Calculated properties

Task: estimate the anisotropic Eliashberg theory in r2SCAN result for YB in #166.
Answer: anisotropic Eliashberg Tc with the r2SCAN functional (incl. SOC correction, if any) 6.6 K

Q: What does revTPSS give for Mo2CuAl5 in #115?
A: The density ρ is 5.66 g/cm^3 and the electronic density of states at the Fermi level N(E_F) is 0.06 per eV per atom.

Q: What does r2SCAN+rVV10, from the Fermi surface give for Dy5Se6S in C2/m?
A: The mean plasma energy ħω_p is 2.09 eV.

Task: estimate the HSE06 result for NaAgSb2 in #20.
Answer: theoretical bandgap energy 0.5 eV

Task: estimate the PBEsol result for Ti3O4F in Cmcm (remark: the magnetic order is undecided).
Answer: magnetization M 0.0 μB per atom

Q: What does r2SCAN give for Mg5Al6O14 in #1?
A: The theoretical E_g^dir is 5.50 eV.

Task: estimate the r2SCAN with the gap of HSE06, with independent particles result for Ca3SnTe2Br4 in #160.
Answer: thin-film extinction coefficient (k) at λ = 193 nm 0.86 and optical constant n of the film at a wavelength of 193 nm 1.65

Q: What does HSE06 give for HfZrO4 in I-4m2 (temperature: 300)?
A: The largest principal value of the lattice thermal conductivity tensor at room temperature (HSE06, phonon BTE) is 15.79 W m-1 K-1, the average lattice thermal conductivity without isotope scattering at room temperature from the Boltzmann transport equation using HSE06 is 12.46 W m-1 K-1, the Γ_4ph/Γ_total of heat-carrying modes (300 K, BTE, HSE06) is 9.9 %, the mean free path above which phonons carry half of the heat at room temperature (Boltzmann transport, HSE06) is 39.3 nm, the κ_lat (a axis, 300 K, HSE06 BTE) is 15.79 W m-1 K-1 and the lattice thermal conductivity along the b axis at room temperature from the Boltzmann transport equation with HSE06 is 15.79 W m-1 K-1.

Task: estimate the r2SCAN result for Y2NbN3 in P63/mmc.
Answer: magnetization M 0.0 μB per atom

Task: estimate the HSE06 result for bismuth silicon oxide (Bi12SiO20) in #197.
Answer: E_form -1.3 eV atom⁻¹

Task: estimate the HSE06 result for defect chalcopyrite cobalt thiogallate.
Answer: magnetization M 0.0 μB per atom

Q: What does r2SCAN give for Ba6ZrO8 in Fm-3m?
A: The magnetization M is 0.0 μB per atom.

Measurements on Nb2O5 (C2/c) find a volume of 11.91 Å³/atom (diffraction).
Q: What does HSE06 give for niobia (Nb2O5) in #12?
A: The V/N is 18 Å³/atom.

Q: What does r2SCAN give for CaHf5TiTaCo7Sb7As in #160?
A: The bulk elastic modulus is 127 GPa.

Q: What does r2SCAN give for MnCo2As in Fm-3m?
A: The density ρ is 8.72 g/cm^3, the energy relative to competing phases is 60 meV atom⁻¹, the cohesive energy of the solid is 4.08 eV atom⁻¹ and the electronic density of states at the Fermi level N(E_F) is 0.28 per eV per atom.

Q: What does HSE06 give for Al2BiSb in #122?
A: The theoretical E_g^dir is 1.27 eV.